Computed values

formula, symmetry, case, measured, theory, remark, result
AgAu5In2 intermetallic, I4/mmm, -, -, PBEsol, -, volume 18 Å³/atom
ordered Hf0.75Ti0.25P, P3m1, -, -, r2SCAN, -, volume 17 Å³/atom
SrMgZrPt2 intermetallic, I-4m2, -, -, BLYP, -, density of states within about 0.2 eV of the Fermi level 0.761 states/eV per atom
niobium gallium carbide MAX phase, -, (0001) in-plane biaxial strain of -0.75%, -, r²SCAN+D3(BJ)-ATM+SOC, -, "density of states within about 0.2 eV of the Fermi level 0.405 states/eV per atom; energy relative to the unstrained cell 1.351 meV/atom; mean in-plane stress, positive in tension -2.202 GPa"
PdInAu2Sn2 intermetallic, R3m, -, -, mBEEF, -, theoretical band gap 0.0 eV
cesium silver rhodium hydride (Cs2AgRhH6), P-3m1, -, -, PET-OMAD-S (machine-learned potential), -, energy of formation -0.3 eV/atom
CeCuOTe, P4/nmm, -, -, mBEEF, -, net moment 0.2 μB/atom
WMoSi2C4, P3m1, -, -, PET-OMat-S (machine-learned potential), -, volume 12 Å³/atom
InAl3SbAs3, P3m1, +3% biaxial strain in the (10-10) plane, -, optB88-vdW, -, "energy relative to the unstrained cell 16.69 meV/atom; mean in-plane stress, positive in tension 3.142 GPa"
rubidium magnesium thorium selenide (Rb2MgThSe4), P2/m, -, -, r2SCAN, -, mean electron mass 0.78 m_e
Ca2CrSbO6, C2/m, -, "Ca2CrSbO6 (P21/c): saturation moment per atom 0.236 μB (powder, 5 K, magnetometry)", PBEsol, -, net moment 0.3 μB/atom
Ca2Al3InO8, Pm, -, -, DD-r²SCANH, -, theoretical band gap 6.8 eV
Ga2BP3, P3m1, "uniaxially strained by +2.4% along [0001], zero transverse strain", -, TASK, -, theoretical band gap 1.4 eV
Rb2LiAgThO4, Cm, -, -, LDA, -, volume 17 Å³/atom
SrO (strontia), P63mc, at the lattice parameters of BaO, unstrained SrO (Fm-3m): band gap 5.8 eV, HSE06, -, theoretical band gap 3.4 eV
potassium aluminum sulfide (KAlS2), R-3m, -, -, HSE06, -, mean electron mass 0.39 m_e
TaVTi4Ga2 intermetallic, I4/mmm, -, -, MACE-MPA-0 (machine-learned potential), doubtful: it relaxed to a cell whose proportions differ from the given one's by over 8%, shear modulus (Hill average) 56.66 GPa; Young's modulus (Hill average) 148.2 GPa; elastic constant C11 204.2 GPa; elastic constant C12 72.87 GPa; elastic constant C13 113.0 GPa; elastic constant C33 154.6 GPa
AuGeAs2, C2/m, (100) in-plane biaxial strain of +1%, -, MACE-MPA-0 (machine-learned potential), -, volume 21 Å³/atom
Pb2Si3Ge5, R3m, -, -, LDA, -, density of states within about 0.2 eV of the Fermi level 0.095 states/eV per atom
titanium aluminum nitride (TiAl3N4), Pm-3m, -, -, PET-OMAD-S (machine-learned potential), -, transverse speed of sound in a polycrystal 7.088 km/s; elastic Debye temperature 1132 K
ordered Sn0.75Si0.25O2, R-3, -, -, r2SCAN, -, hole mass (harmonic mean over directions) 2.144 m_e
Li2HgBr4, P-42m, -, -, MACE-MPA-0 (machine-learned potential), -, volume 31 Å³/atom
KBC, P63/mmc, -, -, PBEsol, -, bulk modulus 125 GPa
chalcopyrite silver aluminium sulfide, -, -, band gap 3.13 eV (chalcopyrite), TPSSh, -, theoretical band gap 2.9 eV